Simulation summary

1. VO2(B) (C2/m): DFT-PBEsol mean atomic volume 11.1 Å³/atom [measured: volume 11.42 Å³/atom (diffraction)]
2. Pb2CGe (R3m), +1.8% shear deformation between [0001] and [1-100]: SCAN density of states at the Fermi level 0.232 states/eV per atom
3. Mg10GaAs (Amm2): DFT-PBEsol mean atomic volume 21.1 Å³/atom
4. LiInCl4 (R-3m), at a pressure of 6 GPa: DFT-PBEsol lowest zone-centre optic mode frequency (negative when imaginary) -84.25 cm-1
5. CeOTe (P3m1), +0.8% isotropic strain within the (11-20) plane: DFT-PBE mean atomic volume 25.7 Å³/atom
6. ordered Hf0.5Ti0.5N (P4/nmm): PET-MAD-S 1.6 (machine-learned potential) C44 102.8 GPa, polycrystalline Poisson's ratio ν (Hill average) 0.247, polycrystalline longitudinal sound velocity 6.485 km s⁻¹, transverse acoustic velocity vT in polycrystalline form 3.760 km s⁻¹, ΘD (elastic) 563.0 K
7. ordered Ba0.5Sr0.5Al4 (Cmmm), +0.8% uniaxial deformation along [100]: DFT-HSE06 calculated band gap Eg 0.00 eV
8. Na2PdC2 (P-3m1), +2% isotropic strain within the (0001) plane: PET-OMat-S (machine-learned potential) strain energy per atom 2.917 meV atom⁻¹, mean in-plane normal stress in the tension-positive convention 1.183 GPa